First-principles data

rutile SnO<sub>2</sub>, (110) biaxial strain, ε = -3% by RS-DDH -> calculated band gap 4.03 eV; vs measured: unstrained SnO2 (P42/mnm): band gap 3.6 eV (bulk)
Mg3CdHgSeTe4 (Cm) by vdW-DF-cx -> calculated band gap 1.25 eV
Pb2Ge2STe3 (R3m) by MN12-SX -> calculated band gap 1.40 eV
Ag<sub>2</sub>ZnIn (R3m) by HSE06 hybrid DFT -> calculated band gap 0.00 eV
MgCu<sub>2</sub>ZrTe<sub>4</sub> (I-42m) by r2SCAN+rVV10 -> calculated band gap 0.90 eV
SrCuSn (P4/nmm) by HSE06 hybrid DFT -> calculated band gap 0.00 eV
CsRbH2Te2 (Pm), on the lattice of CsRbH2Se2 by DD-PBE0 -> calculated band gap 4.04 eV
AlAsO<sub>4</sub> (Fd-3m) by r2SCAN meta-GGA (remark: doubtful: two programs disagree under PBEsol) -> calculated band gap 3.61 eV
CdIn2S4 (I4/m) by DFT (PBEsol) -> calculated band gap 1.27 eV; vs measured: CdIn2S4 (thiospinel, Fd-3m): band gap 2.3 eV (powder, UV-vis/NIR diffuse reflectance)
InAl<sub>3</sub>Sb<sub>2</sub>As<sub>2</sub> (Cm), (010) biaxial strain, ε = -0.8% by HSE06 hybrid DFT -> calculated band gap 0.71 eV
TaTi<sub>2</sub>W<sub>3</sub> (P4/mmm) by HSE06 hybrid DFT -> calculated band gap 0.00 eV
VPd<sub>3</sub> (P4/mmm) by HSE06 hybrid DFT -> calculated band gap 0.00 eV
Ir<sub>3</sub>Al<sub>5</sub> (P2/m) by HSE12s+SOC -> calculated band gap 0.00 eV
In4GaAl3Sb8 (I-4m2) by HSE06 hybrid DFT -> calculated band gap 0.80 eV
Cu<sub>3</sub>In (I4/mmm) by HSEsol -> calculated band gap 0.00 eV
HfSn2GeO8 (Immm) by DSH -> calculated band gap 4.55 eV